Lattice constant c: theory against experiment

### CaBe2Ge2 (P4/nmm)
| source | value | notes |
|---|---|---|
| GGA-PBE | 9.891 Å | calculated |
| DFT-LDA | 9.659 Å | calculated |
| r²SCAN | 9.861 Å | calculated |
| GGA-PBEsol | 9.804 Å | calculated |
| expt. | 9.92 Å | diffraction |

### Gd2Ti2O5S2 (I4/mmm)
| source | value | notes |
|---|---|---|
| PBE+U | 23.17 Å | calculated |
| expt. | 22.908 Å | powder X-ray diffraction refinement |

### AgBF5 (P4/n)
| source | value | notes |
|---|---|---|
| r²SCAN | 4.026 Å | calculated |
| expt. | 4.012 Å | diffraction |

### BiTe (P-3m1)
| source | value | notes |
|---|---|---|
| r2SCAN+D3(BJ) | 24.5 Å | calculated |
| PBE+D3(BJ) | 23.8 Å | calculated |
| rVV10 | 24.41 Å | calculated |
| expt. | 24.05 Å | diffraction |

### Li4NCl (R-3m)
| source | value | notes |
|---|---|---|
| GGA-PBEsol | 19.63 Å | calculated |
| expt. | 19.743 Å | powder X-ray diffraction |
| expt. | 19.772 Å | powder |

### Nb2Se8I (I422)
| source | value | notes |
|---|---|---|
| GGA-PBEsol | 12.76 Å | calculated |
| GGA-PBE | 12.97 Å | calculated |
| expt. | 12.8 Å | (TaSe4)2I type, single crystal, X-ray diffraction |

### Tl2S (R3)
| source | value | notes |
|---|---|---|
| AM05 | 18.59 Å | calculated |
| DFT-LDA | 17.48 Å | calculated |
| r2SCAN0 | 19.3 Å | calculated |
| GGA-PBEsol | 17.95 Å | calculated |
| OFR2 | 18.14 Å | calculated |
| r2SCAN+D3 | 18.32 Å | calculated |
| GGA-PBE | 19.32 Å | calculated |
| r²SCAN | 18.78 Å | calculated |
| expt. | 18.19 Å | diffraction |
| expt. | 18.175 Å | carlinite |

### NaInTe2 (I4/mcm)
| source | value | notes |
|---|---|---|
| DFT-LDA | 7.034 Å | calculated |
| vdW-DF-cx | 7.162 Å | calculated |
| r2SCAN+D3 | 7.192 Å | calculated |
| r²SCAN | 7.25 Å | calculated |
| LAK | 7.398 Å | calculated |
| HSE | 7.217 Å | calculated |
| GGA-PBE | 7.273 Å | calculated |
| PBE0 | 7.235 Å | calculated |
| expt. | 7.27 Å | - |